HSE06 run on ZnCo2O4 in Fd-3m finished: calculated min. direct gap = 4.04 eV [measured: ZnCo2O4 (Fd-3m): optical gap 2.26 eV (film, optical transmission)]
r2SCAN run on AuCr on amorphous HfO2 (remark: a learned potential made the glass; this method failed a lab check: effective work function on HfO₂) finished: EWF = 4.22 eV
r2SCAN+rVV10 run on AlGaRu3Zn in No. 99, partner: Cu(111) finished: work of adhesion to Cu(111) (r2SCAN+rVV10) = 3.57 J m-2, ratio of work of adhesion to work of cohesion for the interface with Cu(111) (DFT, r2SCAN+rVV10) = 0.96, interfacial energy γ with the copper (111) surface calculated using r2SCAN+rVV10 = 0.59 J m-2
r2SCAN run on C2HfW in No. 194 finished: formation enthalpy = -0.61 eV per atom
r2SCAN+rVV10 with HSE06 band edges run on F-43m BN(100) on P4/nmm SrHCl(001) finished: valence band offset of BN with respect to SrHCl = 0.721 eV, conduction band offset of BN with respect to SrHCl = 1.47 eV
r2SCAN+rVV10 run on KTaO3(110) (cubic perovskite type) covered by Cd(0001) (remark: this method failed a lab check: a work of adhesion's change between two substrates) finished: W_sep = 0.470 J m-2, work of adhesion (limited to the metal's work of cohesion) = 0.468 J m-2, contact angle θ = 89.0 deg
HSE06 with r2SCAN's spin-orbit shift run on PtSeS on HfSe2 finished: calculated E_g(HfSe2) = 1.13 eV, calculated E_g(PtSeS) = 2.11 eV
r2SCAN+rVV10 with HSE06 band edges run on BaSe(100) (Fm-3m) on a Ba3V2O8(01-12) (R-3m) substrate finished: valence band offset of BaSe with respect to Ba3V2O8 = 2.57 eV, conduction band offset of BaSe with respect to Ba3V2O8 = -0.102 eV